First-principles data

MN15-L run on cubic MoF₆ (Im3̄m, No. 229), at 6 GPa (remark: doubtful) finished: electron band mass = 4.08 m0
r2SCAN run on Ag3AsO4 (R3c), +1% uniaxial strain along [11-20], other dimensions held finished: theoretical bandgap = 0.35 eV [measured: Ag3AsO4 (P-43n): optical gap = 1.55 eV (from a Tauc plot for direct transitions, at an unstated temperature, by diffuse reflectance, on a powder)]
HSE06 run on trigonal BAl₂N₂As (P3m1, No. 156) finished: volume = 11.6 A^3/atom
PBEsol run on tetragonal HfZrZn₁₂In₂ (I4/mmm, No. 139) finished: theoretical bandgap = 0.00 eV
optB88-vdW run on tetragonal TaCo (P4/nmm, No. 129), on the lattice of TaRh finished: theoretical bandgap = 0.00 eV
PBEsol run on RbKZnTe (F-43m) finished: formation energy from the elements = -0.46 eV atom⁻¹
rev-vdW-DF2 run on PtReS4 (C2/m) finished: formation energy from the elements = -0.35 eV atom⁻¹
BEEF-vdW run on cubic Ti₂CoMg (F4̄3m, No. 216) (remark: doubtful) finished: magnetic moment = 0.34 μ_B/atom
PET-OMat-S+D3(BJ) (machine-learned potential) run on tetragonal La₈As₄Sb₃P (I4/mmm, No. 139), +1.5% uniaxial strain along [001] finished: elastic strain energy = 2.975 meV atom⁻¹, applied uniaxial stress (σ > 0 for tension) = 2.054 GPa
LDA run on Rb2MoOCl5 (I4mm), +2% biaxial strain in the (110) plane (remark: doubtful: the gap is so narrow that the bands may be inverted) finished: electron band mass = 1.65 m0
PET-OMat-S (machine-learned potential) run on rhombohedral Ti₂IrGa₃ (R3̄m, No. 166) finished: G_Hill = 79.55 GPa, VRH-averaged elastic modulus E = 202.3 GPa, elastic stiffness c11 = 228.7 GPa, elastic stiffness c12 = 92.25 GPa, elastic stiffness c13 = 102.0 GPa, elastic stiffness c33 = 289.2 GPa
OFR2 run on rhombohedral CaLa₂RhO₆ (R3̄, No. 148), -0.75% biaxial strain in the (0001) plane finished: spin polarisation in the vicinity of the Fermi level = -92.23 %, maximum site-projected spin moment = 0.606 Bohr magnetons